## Ga<sub>4</sub>SeS<sub>3</sub> [P3m1], ε_[1-100] = +1.2%, uniaxial
HSE06@PBE results
calculated band gap: 2.0 eV

## BaSrZr<sub>2</sub>O<sub>6</sub> [P4/mmm]
HSE results
calculated band gap: 4.8 eV

## TlInS2-III [P63/mmc], +1% biaxial strain in the (11-20) plane
B3LYP results
calculated band gap: 1.2 eV
experimental value: unstrained TlInS2 (layered, C2/c): band gap 2.28 eV (fundamental absorption edge)

## Al₂GaInO₆ [No. 146], biaxially strained by -1.2% in the (10-10) plane
HSE06@PBE results
calculated band gap: 5.1 eV

## CeYCo<sub>4</sub>Si<sub>4</sub> [C2/m], +1% biaxial strain parallel to (001)
rVV10 results
calculated band gap: 0.0 eV

## B2HfO5 [P21/c], +6.75% shear strain between [001] and [010]
HSE06@PBE results
calculated band gap: 6.3 eV

## MgHgZn<sub>2</sub>S<sub>4</sub> [P3m1], P3m1-type order, 10% pairs of dissimilar atoms
HSE06@PBE results
calculated band gap: 1.4 eV

## ZrGeSi [F222]
r2SCAN+rVV10 results
calculated band gap: 0.0 eV

## Ag<sub>6</sub>GaSb [Pmm2], ε_[100] = -2.25%, uniaxial
PBE+D4 results
calculated band gap: 0.0 eV

## Pb2SSe [R-3m], -0.5% uniaxial strain along [1-100]
HSE results
calculated band gap: 0.9 eV
experimental value: unstrained PbS0.5Se0.5 (alloy, Fm-3m): band gap 0.33 eV (300 K)

## HfTiO<sub>4</sub> (hafnium titanate) [C2], -2% biaxial strain parallel to (001)
DFT-LDA results
calculated band gap: 2.4 eV
experimental value: HfTiO4 (orthorhombic, Pbcn): optical gap 3.42 eV (film, annealed, indirect allowed transition, XPS Hf:Ti 0.38:0.62, optical absorption)

## Ba<sub>2</sub>ZrS<sub>4</sub> [I4/mmm], +1% biaxial strain parallel to (001)
HSE06@PBE results
calculated band gap: 1.6 eV